Computed values

DFT (r2SCAN) gives GaAlBAs3 (Pm) an a-axis lattice constant of 6.654 Å, a unit-cell parameter b of 3.785 Å and a c-axis lattice parameter of 9.332 Å.
DFT (r2SCAN) gives TiAu8 (I4/mmm, #139) an a-axis lattice constant of 8.892 Å and a c-axis lattice parameter of 3.959 Å.
DFT (r2SCAN) gives BaIr4In6 (I-42m, #121) an a-axis lattice constant of 7.049 Å, a c-axis lattice parameter of 9.954 Å, a mass density of 10.71 g/cm³, a ⟨d_NN⟩ of 2.720 Å and a minimum interatomic distance of 2.617 Å.
Measurements on Rb2HgO2 (I4/mmm) find a = 4.13, c = 14.19 Å (diffraction). DFT (r2SCAN) predicts that Rb2HgO2 (I4/mmm) has an a-axis lattice constant of 4.135 Å and a c-axis lattice parameter of 14.25 Å.
DFT (r2SCAN) gives Cd3Mg2S4Se (Imm2, #44) an a-axis lattice constant of 3.822 Å, a unit-cell parameter b of 5.425 Å, a c-axis lattice parameter of 19.19 Å, a mass density of 4.951 g/cm³, a ⟨d_NN⟩ of 2.664 Å and a mean Cd–neighbor distance (6 nearest neighbors) of 2.730 Å.
DFT (r2SCAN) predicts that gallium incorporated on the mercury sublattice (GaHg) in Cd5HgSeTe5 (P3m1, #156) (1 out of 4) has an a-axis lattice constant of 4.593 Å, a c-axis lattice parameter of 22.46 Å, an average bond length at the dopant site (4 nearest neighbors) of 2.725 Å and a relative change in volume per atom of -0.081 %.
DFT (r2SCAN) gives tin incorporated on the mercury sublattice (SnHg) in stannite Cu2HgSiTe4 (I-42m, #121) (1 out of 4) an a-axis lattice constant of 6.230 Å, a c-axis lattice parameter of 11.74 Å, an average bond length at the dopant site (4 nearest neighbors) of 3.018 Å and a relative change in volume per atom of 1.698 %.
hybrid DFT (HSE06) gives MgAl2S2Se2 (P1) an a-axis lattice constant of 5.647 Å, a unit-cell parameter b of 5.681 Å, a c-axis lattice parameter of 6.518 Å, a mass density of 2.975 g/cm³, a ⟨d_NN⟩ of 2.328 Å and a mean Al–neighbor distance (4 nearest neighbors) of 2.328 Å.